Simulation summary

According to PBEsol, Sc2InAlO6 (scandium indium aluminum oxide) (R3) (under 6 GPa pressure) has a computed bandgap of 4.02 eV.

According to vdW-DF-cx, intermetallic Pd2AuIn (Fm-3m) has a computed bandgap of 0.00 eV.

At the PBE level, Si3P4 (P31c) shows a computed bandgap of 0.73 eV.

According to PBEsol, ordered Ru2Ge0.5Sn0.5 (P-6m2) has a net magnetization of 0.20 Bohr magnetons per atom.

According to LDA, In5PAs4 (I-4m2) (+1.5% uniaxial strain along [110]) has a mean atomic volume of 27.2 Å3/atom.

At the LDA level, ordered Hf0.75Ti0.25N (R-3m) (biaxially strained by +2.4% in the (10-10) plane) shows an average DOS within approximately ±0.2 eV of the Fermi level of 0.344 states/eV per atom.

At the LDA level, A15 IrNb3 (biaxially strained by +2.4% in the (001) plane) (remark: doubtful: the k-mesh, or the interpolation on it, may be too coarse) shows an average DOS within approximately ±0.2 eV of the Fermi level of 0.701 states/eV per atom.

At the GW (G0W0@PBE) level, PbF2 (lead fluoride) (Fm-3m) (biaxially strained by -3% in the (111) plane) shows a computed bandgap of 6.17 eV. As measured, unstrained PbF2 (Fm-3m) has a band gap of 5.84 eV (298 K, reflectance).

At the B3LYP level, Cs2Rb2Cl3Br (P4mm) (+1.6% biaxial strain in the (100) plane) shows a computed bandgap of 6.03 eV.

At the PBEsol level, WTiO4 (Cmmm) shows a density of states at the Fermi level of 0.627 states/eV per atom.

According to PBE, AgBiCl6Cs2 double perovskite (Fm-3m) (remark: without LO-TO splitting) has a highest Γ-point phonon frequency of 255 cm-1. Experiment gives it a highest zone-centre phonon of 280 cm⁻¹ (single crystal, Raman spectroscopy at 532 nm).

According to PBE, Sm2Cr7C3 (samarium chromium carbide) (Cmmm) has a mean atomic volume of 12.7 Å3/atom.

At the PBEsol level, ordered Mg0.5Zn0.5O (R-3m) (-3% strain along [0001], no Poisson relaxation) shows a minimum optical phonon frequency ω_min at the Γ point (imaginary modes negative) of 185.3 cm-1 and a one-third of the trace of the high-frequency dielectric tensor of 3.971.

At the PET-OMAD-S (machine-learned potential) level, Sc2BC2 (I4/mmm) shows an E_form of -0.63 eV per atom.

According to HSE06@PBE, InGaN2 (Pmn21) has a computed bandgap of 1.64 eV. In the lab, In0.5Ga0.5N (alloy, wurtzite, P63mc) shows a band gap of 1.75 eV (film, 295 K, optical absorption).

At the PBEsol level, Mn3Sn (P63/mmc) (no spin) shows a mean atomic volume of 12.9 Å3/atom.

At the PBE level, ordered Sn0.75Si0.25O2 (Cmmm) shows a density of 6.242 g cm⁻³, an average nearest-neighbor distance of 1.928 Å, a unit cell dimension a of 6.607 Å, a lattice constant b of 6.622 Å and a cell length c of 6.229 Å.

According to PBEsol, CHf3N3Zr (Amm2) (remark: doubtful: it includes the strain energy of another functional's geometry) has an E_form of -1.77 eV per atom.

According to PET-OMat-S (machine-learned potential), ZrTiCoSi2 (zirconium titanium cobalt silicide) (I-4m2) has a mean atomic volume of 15.3 Å3/atom.

According to PBEsol, In2AlGaN4 (Cm) has an average electron effective mass of 0.11 m0.

At the PBE level, a sheet of MoTe2 (+6% uniaxial strain along a shortest lattice vector, other dimensions held) shows an average nearest-neighbor distance of 2.771 Å, a vertical distance between the top and bottom atoms of 4.095 Å, a minimum distance from Te to its nearest neighbors of 2.729 Å and a maximum distance from Te to its first-shell neighbors of 2.867 Å.

At the PBEsol level, rutile F2Fe (ε_[001] = +1%, uniaxial) shows a minimum optical phonon frequency ω_min at the Γ point (imaginary modes negative) of 63.70 cm-1.

At the PBEsol level, PtCoOSe (R3m) shows a unit cell dimension a of 3.080 Å, a cell length c of 19.85 Å, a density of 10.66 g cm⁻³ and an average nearest-neighbor distance of 2.049 Å.

At the rev-vdW-DF2 level, Pt2SSe3 (Pm) (Pm order with 42% unlike pairs) shows a mean atomic volume of 20.0 Å3/atom.

According to optB88-vdW, intermetallic Cu6GaPb (Pmm2) has a mean atomic volume of 14.4 Å3/atom.

At the rigid-ion Morse (force field) level, spinel O4Sc2Zn (remark: without LO-TO splitting) shows a highest Γ-point phonon frequency of 742 cm-1.

According to PBE, CO6Sn2 (C222) has an average electron effective mass of 0.40 m0.

According to PBEsol, Ta2NbN3 (tantalum niobium nitride) (P-62m) (strained +1.5% in shear between [1-100] and [11-20]) has an average nearest-neighbor distance of 2.080 Å, a minimum distance from N to its nearest neighbors of 2.041 Å and a maximum distance from N to its first-shell neighbors of 2.157 Å.

According to PBE, WHfIr2O8 (Pmmm) (on the lattice of WRuIr2O8) has an average DOS within approximately ±0.4 eV of the Fermi level of 0.397 states/eV per atom.

According to MACE-MPA-0 (machine-learned potential), CNTi2 (P-3m1) (ε_[0001] = +2.25%, uniaxial) has an energy relative to the unstrained structure of 7.371 meV atom⁻¹ and a uniaxial normal stress (compression negative) of 10.57 GPa.

At the PBEsol level, KLiTa2O6 (potassium lithium tantalum oxide) (R32) shows an E_form of -2.71 eV per atom.

At the MACE-MPA-0 (machine-learned potential) level, InPS4 (I-4) (ε_[100] = +2%, uniaxial) shows an energy relative to the unstrained structure of 0.666 meV atom⁻¹ and a uniaxial normal stress (compression negative) of 0.409 GPa.